Calculations on LaCu2In (space group Fm-3m) with DFT (PBEsol) yield a volume of 19.4 Å³/atom. In the lab, LaCu2In (Fm-3m) shows a volume of 20.04 Å³/atom (diffraction).
Calculations on Pt3Sr2BaSb3 (space group R32) with DFT (r2SCAN) yield a volume of 28.0 Å³/atom.
With PBE+D3(BJ), we obtain for HfS3 (space group P21/m) a volume of 19.8 Å³/atom.
With DFT (PBE), we obtain for LuNaO2 (space group I41/amd) a volume of 12.9 Å³/atom.
With DFT (PBEsol), we obtain for InGaPSb (space group Cm) a volume of 26.8 Å³/atom.
Calculations on CoMnP (space group Pnma) with SevenNet-l3i5 (machine-learned potential) yield a volume of 11.3 Å³/atom. In experiments on it, the volume is 11.64 Å³/atom (diffraction).
Calculations on V2CoNiSiGe (space group I212121) with DFT (PBE) yield a volume of 13.8 Å³/atom.
Calculations on O3-type CrNaS2 (space group R-3m) with DFT (r2SCAN) yield a volume of 17.9 Å³/atom. Experiment gives it a volume of 17.67 Å³/atom (4 K, diffraction).
Calculations on CdSe (space group Fm-3m) with MACE-MPA-0 (machine-learned potential) yield a volume of 23.7 Å³/atom. As measured, CdSe (P63mc) has a volume of 28.05 Å³/atom (diffraction).
Calculations on ZrHfGe2O8 (space group I-4) with DFT-LDA yield a volume of 10.1 Å³/atom.
With DFT (PBE), we obtain for TiHfSi4 (space group F222) a volume of 15.3 Å³/atom.
With DFT (PBEsol), we obtain for chalcopyrite InCuS2 a volume of 20.8 Å³/atom. In experiments on InCuS2 (I-42d), the volume is 21.04 Å³/atom (diffraction).
With DFT (PBE), we obtain for HgTe (space group F-43m) a volume of 36.9 Å³/atom. When it is measured, the volume is 33.85 Å³/atom (diffraction).
With DFT (PBEsol), we obtain for Ti2CaBaO6 (space group P4/mmm) a volume of 12.0 Å³/atom.
Calculations on In2ScGaZn2O8 (space group Pm) with SevenNet-l3i5 (machine-learned potential) yield a volume of 12.6 Å³/atom.
With DFT (r2SCAN), we obtain for GaLiSi (space group F-43m) a volume of 16.8 Å³/atom. In experiments on it, the volume is 18.83 Å³/atom (diffraction).
Calculations on NbPSe (space group C2/m) with SevenNet-0 (machine-learned potential) yield a volume of 18.2 Å³/atom. In experiments on NbPSe (Immm), the volume is 17.15 Å³/atom (diffraction).
With DFT (PBE), we obtain for Ge5Si2C3 (space group R3m) a volume of 15.5 Å³/atom.
With PET-OMAD-S (machine-learned potential), we obtain for YSc2N3 (space group P-3m1) a volume of 12.2 Å³/atom.
Calculations on CoPdNi (space group P3m1) with EAM (force field) yield a volume of 12.6 Å³/atom.
Calculations on Fe2As (space group P-62m) with PET-OMat-S (machine-learned potential) yield a volume of 12.5 Å³/atom. Experiment gives Fe2As (P4/nmm) a volume of 13.10 Å³/atom (diffraction).
With PET-MAD-S 1.6 (machine-learned potential), we obtain for Mg2SeS (space group Cm) a volume of 24.5 Å³/atom.
With DFT (PBEsol), we obtain for ZnNi2Co2La (space group Ama2) a volume of 14.2 Å³/atom.
Calculations on β-SbO2 (space group C2/c) with SevenNet-0 (machine-learned potential) yield a volume of 13.7 Å³/atom. In experiments on it, the volume is 12.66 Å³/atom (diffraction).
Calculations on Sr3Ca4La (space group Im-3m) with DFT (PBEsol) yield a volume of 43.0 Å³/atom.
With DFT (PBEsol), we obtain for corundum-type Lu2S3 a volume of 23.1 Å³/atom.
Calculations on NbTiZrN3 (space group Imm2) with PET-OMAD-S (machine-learned potential) yield a volume of 10.6 Å³/atom.
With PET-OMAD-S (machine-learned potential), we obtain for NbTi5N6 (space group C2/m) a volume of 9.5 Å³/atom.
With DFT (PBE), we obtain for NiCuIn (space group P3m1) a volume of 14.6 Å³/atom.
With PET-MAD-S 1.6 (machine-learned potential), we obtain for rock-salt MgSe (space group Fm-3m) a volume of 20.5 Å³/atom.
Calculations on TiSnSiO6 (space group P1) with rigid-ion Morse (force field) yield a volume of 15.2 Å³/atom.
Calculations on Al2In2As3Sb (space group Pmm2) with PET-MAD-S 1.6 (machine-learned potential) yield a volume of 27.1 Å³/atom.